Computed values

Calculations on HfO6SnZn2 in R3 (biaxially strained by +0.8% in the (10-10) plane) with r2SCAN meta-GGA yield a conduction-band effective mass of 0.31 mₑ.

Calculations on InN3Sc2 in P-3m1 (+2.4% shear deformation between [0001] and [1-100]) with DFT (PBEsol) yield a conduction-band effective mass of 0.34 mₑ.

With PBE+D3(BJ), we obtain for ordered In0.75Ga0.25Se0.75S0.25 in P3m1 a conduction-band effective mass of 0.09 mₑ.

With r2SCAN meta-GGA, we obtain for Sb2O5 in P21/c (+1.6% biaxial strain in the (100) plane, other dimensions held) a conduction-band effective mass of 0.24 mₑ.

Calculations on α-titanium nitride bromide in Pmmn (biaxially strained by +1.5% in the (001) plane) with PBE+D3(BJ) (remark: doubtful) yield a conduction-band effective mass of 0.26 mₑ.

With DFT (PBEsol), we obtain for Pb3S2Se in P31m a conduction-band effective mass of 0.27 mₑ.

Calculations on sodium tetrachloroindate in R-3m (pressure: 3 GPa) with PBE+D3(BJ) yield a conduction-band effective mass of 0.46 mₑ.

Calculations on ordered InSe0.75S0.25 in P3m1 with r2SCAN+D4 yield a conduction-band effective mass of 0.12 mₑ.

Calculations on CdPbTe2 in P3m1 with revPBE yield a conduction-band effective mass of 0.22 mₑ.

With DFT (PBE), we obtain for ordered Hg0.25Zn0.75S0.875Se0.125 in P3m1 a conduction-band effective mass of 0.11 mₑ.

With r2SCAN meta-GGA, we obtain for GeHf2O8Zr in P2 (constrained to the Hf2TiGeO8 lattice) a conduction-band effective mass of 1.35 mₑ.

With AM05, we obtain for ordered Na0.5Li0.5TaO3 in R3 (biaxially strained by -2% in the (10-10) plane) (remark: doubtful) a conduction-band effective mass of 0.75 mₑ.

With DFT (PBE), we obtain for MgO6Zn5 in Cm (biaxially strained by +0.8% in the (001) plane) a conduction-band effective mass of 0.18 mₑ.

With DFT (PBEsol), we obtain for GaBN2 in P-6m2 a conduction-band effective mass of 0.72 mₑ.

Calculations on CdMgO6Zn4 in P2/m (biaxially strained by +1.6% in the (001) plane) with r2SCAN meta-GGA yield a conduction-band effective mass of 0.21 mₑ.

With DFT (PBEsol), we obtain for Ba4O8SnZr in C2/m a conduction-band effective mass of 0.50 mₑ.

With DFT (PBE), we obtain for SrCaTi2O6 in Fm-3m a conduction-band effective mass of 0.57 mₑ.

With r2SCAN+D3(BJ), we obtain for ordered W0.5Mo0.5S0.75Te1.25 in Pm (+1.5% uniaxial deformation along [100], cell otherwise fixed) a conduction-band effective mass of 0.64 mₑ.

Calculations on Hf3SiO8 in Immm (-0.75% biaxial strain in the (100) plane) with LAK yield a conduction-band effective mass of 0.92 mₑ.

With DFT (PBE), we obtain for ordered Sn0.5Si0.5O2 in P2 (+0.75% [010] uniaxial strain) a conduction-band effective mass of 0.52 mₑ.

With PBE+D3(BJ), we obtain for ordered AlP0.5As0.5 in R3m a conduction-band effective mass of 0.32 mₑ.

With DFT (PBE), we obtain for zinc-blende cadmium selenide in F-43m (biaxially strained by -1% in the (001) plane) a conduction-band effective mass of 0.05 mₑ. Measurements on CdSe (F-43m) find an electron mass of 0.119 m_e (film, doped, 10.5 nm, 4.2 K, cyclotron resonance).

Calculations on marcasite-type ruthenium diphosphide in Pnnm (+2% [100] uniaxial strain) with TPSS yield a conduction-band effective mass of 0.63 mₑ.

Calculations on rhombohedral lanthanum aluminate in R-3c ((0001)-plane biaxial strain: +3%, cell clamped out of plane) with DFT-LDA yield a conduction-band effective mass of 1.08 mₑ.